Computed values

r2SCAN gives ordered Sr0.25Ca0.75O (Pm-3m) a ΔE_f of -3.12 eV atom⁻¹.
In the lab, RuSi2 (phase not stated) shows a formation enthalpy of -16 kcal/mol (298 K). r²SCAN+rVV10 predicts that RuSi2 (Cmce) has a ΔE_f of -0.57 eV atom⁻¹.
r2SCAN gives TlBaAg2Te4 (I4mm) a ΔE_f of -0.66 eV atom⁻¹.
r2SCAN predicts that YCuSi2 (Cmcm) has a ΔE_f of -0.62 eV atom⁻¹.
r²SCAN+rVV10 gives Y3CoO6 (Cmc21) a ΔE_f of -3.25 eV atom⁻¹.
r2SCAN predicts that Y5N (R-3m) has a ΔE_f of -0.58 eV atom⁻¹.
r²SCAN+rVV10 gives Ge2AsTe3 (Immm) a ΔE_f of 0.06 eV atom⁻¹.
r2SCAN predicts that La2CuTe4 (P21) has a ΔE_f of -1.37 eV atom⁻¹.
r2SCAN gives CsNaS (P4/nmm) a ΔE_f of -1.29 eV atom⁻¹.
r2SCAN gives Pb5Zr3Ti2O15 (Cm) a ΔE_f of -2.63 eV atom⁻¹.
r²SCAN+rVV10 gives Rb3CoF6 (Fm-3m) a ΔE_f of -2.77 eV atom⁻¹.
r²SCAN+rVV10 gives Ag3Au5 (Cmmm) a ΔE_f of -0.07 eV atom⁻¹.
PBE0 gives AuHf8Zr7O32 (P1) a ΔE_f of -3.34 eV atom⁻¹.
r²SCAN+rVV10 gives Cd2SiCAs4 (I-4) a ΔE_f of 0.19 eV atom⁻¹.
r2SCAN predicts that Cd2AuAlS4 (Fmm2) has a ΔE_f of -0.78 eV atom⁻¹.
When VP (P63/mmc) is measured, the formation enthalpy is -255.2 kJ/mol (298 K). r²SCAN+rVV10 gives NiAs-type VP (P63/mmc) (no spin) a ΔE_f of -0.91 eV atom⁻¹.
HSE06 gives AlSiCN (Pmc21) a ΔE_f of -0.86 eV atom⁻¹.
Measurements on PbTiO3 (P4mm) find a formation enthalpy of -1194 kJ/mol (298 K, Kubaschewski's thermochemical tables). r2SCAN predicts that tetragonal PbTiO3 (P4mm) has a ΔE_f of -2.55 eV atom⁻¹.
r2SCAN predicts that YRh5 (P6/mmm) has a ΔE_f of -0.32 eV atom⁻¹.
r2SCAN predicts that Ca3GaN3 (P63/m) has a ΔE_f of -0.96 eV atom⁻¹.
HSE06 gives BaSr7Ti12O32 (Cm) a ΔE_f of -3.23 eV atom⁻¹.
When Li2SiO3 (Cmc21) is measured, the formation enthalpy is -1648.1 kJ/mol (298 K). r²SCAN+rVV10 gives Li2SiO3 (Cmc21) a ΔE_f of -2.77 eV atom⁻¹.
r²SCAN+rVV10 gives ThSe3 (P21/m) a ΔE_f of -1.57 eV atom⁻¹.
r²SCAN+rVV10 gives Hf2TiO6 (P42/mnm) a ΔE_f of -3.65 eV atom⁻¹.
MS2 gives WMo (Fd-3m) a ΔE_f of -0.01 eV atom⁻¹.
r2SCAN predicts that CdInAlO4 (Imma) has a ΔE_f of -2.16 eV atom⁻¹.
r²SCAN+rVV10 predicts that Mg2CdS3 (Cmc21) has a ΔE_f of -1.36 eV atom⁻¹.
r2SCAN predicts that Sc2Hf2N3 (C2/m) has a ΔE_f of -1.81 eV atom⁻¹.
r²SCAN+rVV10 predicts that EuY2O4 (Fd-3m) has a ΔE_f of -3.65 eV atom⁻¹.
r²SCAN+D4 gives Sb4SiTe7 (P-3m1) a ΔE_f of -0.06 eV atom⁻¹.
HSE06 predicts that La7ScTa8O8N16 (P1) has a ΔE_f of -2.01 eV atom⁻¹.
Experiment gives AgInTe2 (I-42d) a formation enthalpy of -115 kJ/mol (at 298 K, by electromotive force measurements). r²SCAN+rVV10 predicts that AgInTe2 (I-42d) (spin-unpolarized) has a ΔE_f of -0.33 eV atom⁻¹.